First-principles data

V6AlSn in P3; PET-MAD-S 1.6 (machine-learned potential); bulk modulus 155 GPa
rhombohedral ZrSn5N8 in R-3m; PET-OMat-S (machine-learned potential); formation energy -0.09 eV/atom
trigonal InAlPAs in P3m1, ε_[1-100] = -3%, uniaxial; M11; calculated band gap 5.32 eV
trigonal Ga3Se2S in P3m1, +1.5% isotropic strain within the (0001) plane; rev-vdW-DF2; mean electron effective mass 0.11 m_e
monoclinic Lu3ScHfN4 in Cm, applied [010]–[100] shear of +4.5%; DFT-PBEsol; density of states within about 0.2 eV of the Fermi level 0.294 states/eV per atom; energy relative to the unstrained cell 9.332 meV/atom; shear stress 4.848 GPa
Cu3Al in Pm-3m, on the lattice of Ni3Al; MACE-MPA-0 (machine-learned potential); shear modulus (Hill average) 74.40 GPa; Young's modulus (Hill average) 201.0 GPa; elastic constant C11 265.1 GPa; elastic constant C12 204.5 GPa; elastic constant C44 133.7 GPa; Poisson's ratio (Hill average) 0.351; vs experiment: unstrained Cu3Al (bcc, Im-3m): Young's modulus = 81.4 GPa (polycrystal, 873 K)
CoCuAg in I4mm, at 8 GPa; DFT-PBEsol; volume 12.3 Å³/atom
BaIrPtO6 in P312; r2SCAN+rVV10; largest spin moment on one atom 1.375 μB
BaZnO2 in P3121, +1% uniaxial strain along [0001]; MACE-MPA-0 (machine-learned potential); volume 17.7 Å³/atom; vs experiment: unstrained BaZnO2 (P3121): volume = 16.84 Å³/atom (diffraction)
orthorhombic Fe2WMoS8 in Imm2; PBEsol+DMFT; largest lasting moment of a d shell in the paramagnet 0.858 μB; largest instantaneous moment of a d shell 1.855 μB; mass enhancement of the quasiparticles 2.099
monoclinic Tl4HClBr2 in P2/m; vdW-DF-C09; hole mass (harmonic mean over directions) 0.456 m_e; shear modulus (Hill average) 7.16 GPa; Young's modulus (Hill average) 19.27 GPa; Poisson's ratio (Hill average) 0.346; longitudinal speed of sound in a polycrystal 2.101 km/s
tetragonal Sr2Pd3CuBi4 in P-4m2, ε_[100] = -2.4%, uniaxial; HISS (remark: doubtful); energy relative to the unstrained cell 1.258 meV/atom
tetragonal TiHfIn in P4/nmm; SG4; density of states within about 0.2 eV of the Fermi level 0.988 states/eV per atom
orthorhombic Rb2TlBr3 in Immm, using the K2TlBr3 cell parameters; DFT-HSE06; calculated band gap 4.43 eV
hexagonal BaAu3Cu2 in P6/mmm; DFT-PBEsol; formation energy -0.32 eV/atom
β-berlinite (aluminium orthophosphate), -2% isotropic strain within the (0001) plane; HSE06@PBE; calculated band gap 7.48 eV; vs experiment: unstrained AlPO4 (phase not stated): optical gap = 8.1 eV